Computed values

Compound & Space group & Case & expt. & Functional & Remark & Result \\
\hline
LiCuTi4S8 & F-43m & +2% uniaxial strain along [111] & - & DFT (PBE) & - & total energy per atom referenced to zero strain 2.063 meV atom⁻¹; tension-positive uniaxial stress 1.821 GPa \\
Y$_2$InGaO$_6$ & P$\bar{6}$m2, hexagonal & (10$\bar{1}$0) biaxial strain, ε = +1% & - & PBE0@PBE & - & calculated bandgap 4.6 eV \\
AlCl3 & C2/m, #12 & -1% strain applied along the [010] axis & - & GW (G0W0@PBE) & - & calculated bandgap 7.8 eV \\
rock-salt CdTe & - & (001) biaxial strain, ε = -1.5% & - & rSCAN & - & DOS near E$_F$ (about ±0.2 eV) 0.337 states/eV per atom; Fermi velocity averaged over the Fermi surface 5.204 10⁵ m/s; total energy per atom referenced to zero strain 4.019 meV atom⁻¹; mean in-plane stress σ$_∥$ (positive = tensile) -1.584 GPa \\
NbWO$_5$ & Pmmm, orthorhombic & - & - & DFT (PBE) & - & atomic volume 14 Å^3/atom \\
SiGe & P3m1, trigonal & - & - & DFT (PBE) & - & calculated lowest direct bandgap 0.695 eV \\
NaAgB2C2 & P-3m1 & - & - & DFT (LDA) & - & calculated bandgap 0.0 eV \\
SmCa & P4/mmm, tetragonal & - & - & DFT (PBEsol) & - & DOS near E$_F$ (about ±0.2 eV) 5.206 states/eV per atom; Fermi velocity averaged over the Fermi surface 0.801 10⁵ m/s; spin polarization around the Fermi energy 82.47 %; highest spin moment of any atom 5.695 Bohr magnetons \\
HgCdSnSe$_2$S$_2$ & C2, monoclinic & - & - & DFT (PBEsol) & - & ⟨d$_{NN}$⟩ (Cd site, 4-fold coordination) 2.584 Å \\
HfN & P6$_3$/mmc, hexagonal & - & HfN (NaCl type, Fm-3m): Young's modulus 464 GPa; HfN (cubic, Fm-3m): shear modulus 202 GPa, Poisson's ratio 0.25 & DFT (PBEsol) & - & DOS near E$_F$ (about ±0.2 eV) 0.368 states/eV per atom; Fermi velocity averaged over the Fermi surface 4.992 10⁵ m/s; Voigt–Reuss–Hill shear modulus 143.1 GPa; Young's modulus (Voigt–Reuss–Hill average) 364.1 GPa; energy relative to the rock-salt phase 375.5 meV atom⁻¹; ν$_H$ 0.272 \\
NaNiW$_2$O$_8$ & P$\bar{3}$m1, trigonal & - & - & DFT (r2SCAN) & - & highest spin moment of any atom 1.970 Bohr magnetons \\
AgAl & P$\bar{6}$m2, hexagonal & uniaxial strain ε = +1.6% along [0001] & - & DFT (PBE) & without LO-TO splitting & highest phonon wavenumber at q = 0 (without LO–TO splitting) 238 cm-1 \\
Li$_2$ZnSnS$_4$ & I$\bar{4}$, tetragonal & - & - & DFT (PBE) & - & enthalpy of formation -0.9 eV per atom \\
Nb & Im-3m & +2% biaxial strain in the (001) plane & - & DFT (PBEsol) & doubtful & total energy per atom referenced to zero strain 9.643 meV atom⁻¹ \\
NaSr$_2$SiI & P4mm, tetragonal & uniaxial strain ε = +2% along [001] & - & PBEsol+D3(BJ) & - & atomic volume 40 Å^3/atom \\
vacancy-ordered double perovskite Cs$_2$TeCl$_6$ & Fm$\bar{3}$m, cubic & (001) biaxial strain, ε = +1% & unstrained Cs2TeCl6 (Fm-3m): volume 31.69 Å³/atom (diffraction) & PET-MAD-S 1.6+D3(BJ) (machine-learned potential) & - & atomic volume 32 Å^3/atom \\
GaMn & Pm$\bar{3}$m, cubic & - & - & RPBE & not the ground state; doubtful & DOS near E$_F$ (about ±0.4 eV) 0.847 states/eV per atom \\
YZrPt4 & F-43m & - & - & DFT (r2SCAN) & - & DOS near E$_F$ (about ±0.2 eV) 0.582 states/eV per atom \\
LiCoOSe & R3m & at 3 GPa & - & DFT (PBEsol) & - & lattice constant a 3.122 Å; c 16.65 Å; density 5.700 g/cm³; mean nearest-neighbour distance 2.065 Å; minimum distance from Co to its nearest neighbors 2.116 Å; maximum first-shell Co–neighbour separation r$_{max}$ 2.228 Å \\
ScGaO$_3$ & R32, rhombohedral & at 8 GPa & - & MACE-MPA-0 (machine-learned potential) & - & atomic volume 11 Å^3/atom \\
RuCo$_2$NiSi$_8$ & C2/m, monoclinic & at 6 GPa & - & DFT (PBE) & - & maximum first-shell Ni–neighbour separation r$_{max}$ 2.357 Å; change in cell volume -3.213 % \\
cubic double perovskite Sr$_2$GaTaO$_6$ & - & - & - & PET-OMat-S (machine-learned potential) & - & longitudinal acoustic velocity (polycrystalline average) 6.372 km/s; polycrystalline shear wave velocity 3.567 km/s; θ$_D$^el 506.4 K \\
Ba2MnZn2F10 & C2/m & - & - & PBE+U & - & net magnetization 0.0 μB per atom \\
PbSi$_3$C$_2$Ge$_2$ & Cmm2, orthorhombic & - & - & SevenNet-l3i5 (machine-learned potential) & doubtful: it relaxed to a cell whose proportions differ from the given one's by over 8% & atomic volume 18 Å^3/atom \\
Sc$_2$ZnSiO$_6$ & P2$_1$/c, monoclinic & - & - & DFT (PBEsol) & - & atomic volume 10 Å^3/atom \\
Sn$_2$GeSi & C222, orthorhombic & - & - & DFT (LDA) & - & DOS near E$_F$ (about ±0.2 eV) 0.421 states/eV per atom; Fermi velocity averaged over the Fermi surface 10.98 10⁵ m/s \\
Cd$_4$AgGaO$_6$ & P2/m, monoclinic & - & - & DFT (PBEsol) & - & ⟨d$_{NN}$⟩ (Ag site, 2-fold coordination) 2.334 Å \\
Ga$_2$SeS & P6$_3$mc, hexagonal & - & - & PBE+D3(BJ) & - & atomic volume 23 Å^3/atom \\
ZrO$_2$ & Pbcn, orthorhombic & - & ZrO2 (monoclinic, P21/c): smallest direct gap 5.3 eV (electron energy loss spectroscopy) & B3LYP & - & calculated lowest direct bandgap 6.195 eV \\
anatase HfO$_2$ & - & (001) biaxial strain, ε = +0.5% & - & DFT (PBEsol) & - & electron effective mass m* 0.58 m_0 \\
Hf$_3$Zr$_3$Ti$_2$O$_{16}$ & C2, monoclinic & (010) biaxial strain, ε = +1% & - & PBE0 & - & calculated lowest direct bandgap 5.867 eV \\
Be$_3$MgS$_2$Te$_2$ & R3m, rhombohedral & - & - & DFT (PBE) & doubtful & electron effective mass m* 0.42 m_0 \\